- WS2 (No. 194), +2% uniaxial strain along [11-20]: GFN1-xTB (tight binding) lowest optical phonon at the zone centre (negative if imaginary) 21.93 cm⁻¹
- α-Sn: PBE+D3(BJ) bulk modulus 37 GPa; vs measured: bulk modulus 43 GPa (diamond cubic (alpha))
- AsTaO4 (No. 65), on the lattice of SbTaO4: LDA calculated band gap 1.40 eV
- trirutile Ta2MgO6: HSE06@PBE calculated band gap 4.77 eV; vs measured: optical gap 4.28 eV (at an unstated temperature, from the absorption edge in transmission, on a single crystal)
- MnRu3O8 (No. 12), -1.5% biaxial strain in the (001) plane: PET-OMat-S (machine-learned potential) volume 10.6 Å³/atom
- Na2Sb2TeSe3 (No. 6), -2% biaxial strain in the (001) plane: HSE06@PBE calculated band gap 1.27 eV
- ordered In0.25Ga0.75N (No. 156), +1% biaxial strain in the (0001) plane: PBE calculated smallest direct gap 0.618 eV; vs measured: In0.25Ga0.75N (alloy, wurtzite, P63mc): band gap 2.71 eV (film, spectroscopic ellipsometry)
- L12 Fe3Pt (Pm-3m): WC (remark: doubtful) mean Fermi velocity 2.958 10⁵ m/s
- 2H delafossite InCuO2: optB86b-vdW+U volume 13.9 Å³/atom; vs measured: InCuO2 (R-3m): volume 13.60 Å³/atom (diffraction)
- La2FeAlO6 (P4/mmm), at 3 GPa: RPBE (remark: doubtful) net moment 0.26 μB/atom
- ordered Ge0.75Si0.25 (No. 8): SCAN calculated band gap 0.63 eV
- ordered Hf0.375Zr0.625N (No. 187), P-6m2 order with 12% unlike pairs: optB88-vdW (remark: doubtful: it includes the strain energy of another functional's geometry) energy of formation -1.96 eV/atom
- PtTiSe4 (No. 10), on the lattice of ZrPtSe4: PBE+D3(BJ) calculated band gap 0.00 eV
- AuTe2I (No. 51): r2SCAN lattice constant a 12.99 Å, lattice constant b 4.094 Å, lattice constant c 4.809 Å, density 7.521 g/cm³, mean distance to the nearest neighbour 2.892 Å, shortest distance from I to its first shell of neighbours 3.428 Å; vs measured: a = 12.579, b = 4.056, c = 4.741 Å (diffraction, on the paper's own axes)
- zinc-blende SiC, -0.5% biaxial strain in the (111) plane: HSE06@PBE calculated smallest direct gap 5.742 eV; vs measured: unstrained SiC (3C, F-43m): smallest direct gap 6.0 eV (298 K)
- MoPAs (No. 36): PBE energy of formation -0.41 eV/atom